| Formula | Symmetry | Case | Method | Remark | Result | experimental value |
|---|---|---|---|---|---|---|
| GeSi2N4 | P21/m | - | HSE06@PBE | - | computed largest spacing between adjacent energy levels near the Fermi level 5.014 eV; computed energy separation between the highest filled and lowest empty states 5.014 eV | - |
| ScCdAlO4 | R3m | - | HSE | - | computed largest spacing between adjacent energy levels near the Fermi level 3.699 eV; computed energy separation between the highest filled and lowest empty states 3.699 eV | - |
| ordered Y3In0.5Al0.5N4 | C2/m | - | HSE06@PBE | - | computed largest spacing between adjacent energy levels near the Fermi level 1.797 eV; computed energy separation between the highest filled and lowest empty states 1.797 eV | - |
| BeZnSe2 | P3m1 | - | HSE06@PBE | - | computed largest spacing between adjacent energy levels near the Fermi level 3.242 eV; computed energy separation between the highest filled and lowest empty states 3.242 eV | - |
| CuPt-ordered GaP0.5As0.5 | - | neutral As on the P site, 28-atom cell | WC | - | computed largest spacing between adjacent energy levels near the Fermi level 0.411 eV; computed energy separation between the highest filled and lowest empty states 0.411 eV | undoped GaP0.5As0.5 (alloy, F-43m): band gap 2.05 eV |
| CsTlPb2F6 | R3 | - | HSE06@PBE | - | computed largest spacing between adjacent energy levels near the Fermi level 4.586 eV; computed energy separation between the highest filled and lowest empty states 4.586 eV | - |
| Y2ScInN4 | I4/mmm | neutral Y vacancy, 32-atom cell | HSE03 | doubtful | computed largest spacing between adjacent energy levels near the Fermi level 0.214 eV; net spin magnetisation per cell 3 Bohr magnetons | - |
| double perovskite Sr2CaTeO6 | - | - | DFT-LDA | - | computed largest spacing between adjacent energy levels near the Fermi level 3.332 eV; computed energy separation between the highest filled and lowest empty states 3.332 eV | band gap 3.75 eV (monoclinic double perovskite, ceramic, UV-vis diffuse reflectance) |
| ordered Ge0.5Si2.5N4 | Pm | In atom occupying a Si lattice site (site 5 of 5), 1 in 15 | DFT-LDA | doubtful: the moment doesn't fit the electron count, so bands are partly filled on this k-mesh | computed largest spacing between adjacent energy levels near the Fermi level 3.448 eV; computed energy separation between the highest filled and lowest empty states 0.000 eV | - |
| InGa3Al2N6 | R3 | - | PBE0 | - | computed largest spacing between adjacent energy levels near the Fermi level 3.946 eV; computed energy separation between the highest filled and lowest empty states 3.946 eV | - |
| wolframite InTaO4 | P2/c | neutral In vacancy, 24-atom cell | HSE | - | computed largest spacing between adjacent energy levels near the Fermi level 2.753 eV; computed energy separation between the highest filled and lowest empty states 2.022 eV; net spin magnetisation per cell 3 Bohr magnetons; maximum local spin moment 0.677 Bohr magnetons | - |
| CsAlMo2O8 | P-3m1 | neutral Mo vacancy, 36-atom cell | r²SCAN | - | computed largest spacing between adjacent energy levels near the Fermi level 1.625 eV; computed energy separation between the highest filled and lowest empty states 1.625 eV | - |